Calculated properties

Ba2SrRuO6 (space group R-3) | HISS (remark: not the ground state) | net magnetic moment 0.20 μB/atom
FePtNi (space group I4mm) | AM05 | net magnetic moment 1.27 μB/atom
Mn2CoAl (space group F-43m), -1.5% biaxial strain in the (110) plane | r2SCAN+rVV10 (remark: doubtful: the run may have ended in a false, metastable or unconverged electronic or spin state) | net magnetic moment 2.00 μB/atom; vs experiment: unstrained Mn2CoAl (F-43m): saturation moment per atom = 0.5 μB (polycrystal, 5 K, SQUID magnetometry)
Y4MnFeZn2C2 (space group I4/mmm) | DFT-PBEsol | net magnetic moment 0.05 μB/atom
NbVBr6 (space group I4/mmm) | HISS | net magnetic moment 0.00 μB/atom
Fe7Pt (space group Im-3m) | DFT-PBEsol | net magnetic moment 2.34 μB/atom
Ba2RuCdO6 (space group C2/m) | LAK | net magnetic moment 0.20 μB/atom
CrTiAs2 (space group P-3m1) | optPBE-vdW | net magnetic moment 0.00 μB/atom
HfCoNiSi2 (space group I-4m2) | LDA (VWN) | net magnetic moment 0.06 μB/atom
Mg3NiO4 (space group Pm-3m), ε = +3% along [110], all other strain components zero | DFT-PBEsol | net magnetic moment 0.00 μB/atom
V3Co4Zn (space group R-3m), on the lattice of Ti3Co4Zn | DFT-PBEsol | net magnetic moment 0.62 μB/atom
Ba2LaFeO6 (space group Fm-3m) | EV93 (remark: not the ground state) | net magnetic moment 0.30 μB/atom
ScTiInAl (space group I4/mmm), in the unit cell of ZrScInAl | DFT-PBEsol | net magnetic moment 0.33 μB/atom
MoV2S6 (space group R-3), in the unit cell of MoSn2S6 | r2SCAN+rVV10 | net magnetic moment 0.44 μB/atom
VInAsF6 (space group P3) | DFT-HSE06 | net magnetic moment 0.33 μB/atom
SrCu3O4 (space group P4/mmm) | DFT-PBEsol | net magnetic moment 0.08 μB/atom
K2VCl3F (space group Immm) | DFT (LDA) (remark: not the ground state) | net magnetic moment 0.43 μB/atom
MoRu3Co2 (space group P-6m2) | PBEsol+SOC | net magnetic moment 0.41 μB/atom
Ru2FePd5 (space group I4/mmm) | DFT-r2SCAN (remark: not the ground state) | net magnetic moment 0.89 μB/atom
MnFe2Sn3 (space group Cmmm) | DFT-PBEsol | net magnetic moment 0.87 μB/atom
TaCr2S6 (space group C2/m) | DFT-HSE06 | net magnetic moment 0.57 μB/atom
Ti2MoCr (space group Fm-3m) | DFT-r2SCAN (remark: not the ground state; doubtful: two programs disagree under PBEsol) | net magnetic moment 0.84 μB/atom
MoAu8 (space group I4/mmm) | DFT-HSE06 | net magnetic moment 0.46 μB/atom
AuO2F6 (space group P-1), at 1 GPa | BEEF-vdW | net magnetic moment 0.11 μB/atom
NaCeS2 (space group R-3m), in the unit cell of NaCeSe2 | DFT (LDA) | net magnetic moment 0.25 μB/atom
PtNi4 (space group I4/m) | DFT-r2SCAN | net magnetic moment 0.70 μB/atom
antiperovskite Mn3SnN | DFT-r2SCAN | net magnetic moment 2.09 μB/atom; vs experiment: saturation moment per atom = 0.396 μB (perovskite, ferromagnetic, per Mn atom)
Fe2InGe (space group Fm-3m) | DFT-PBEsol (remark: not the ground state) | net magnetic moment 0.76 μB/atom
PtMn (space group P4/mmm), (110)-plane biaxial strain: +1.5% | TM | net magnetic moment 0.00 μB/atom
CoPt3 (space group C2/m), (001)-plane biaxial strain: +3.6% | HSE12s | net magnetic moment 0.89 μB/atom; vs experiment: unstrained Co0.25Pt0.75 (Pm-3m): saturation moment per atom = 0.7 μB
La2Cr2O3Se2 (space group I4/mmm) | DFT-HSE06 (remark: not the ground state) | net magnetic moment 0.89 μB/atom
MnIr2 (space group Cmmm), +3.6% [010] uniaxial strain | PBEsol+SOC | net magnetic moment 0.84 μB/atom